How well do first-principles methods describe La2O(CN2)2 (C2/c)?

Volume
- calculated, r²SCAN+rVV10: 13.73 Å³/atom
- calculated, PBEsol: 13.49 Å³/atom
- calculated, PBE: 14.11 Å³/atom
- calculated, r2SCAN: 13.91 Å³/atom
- calculated, HSE06: 13.87 Å³/atom
- calculated, MACE-MPA-0 (machine-learned potential): 14.22 Å³/atom
- expt.: 13.86 Å³/atom (diffraction)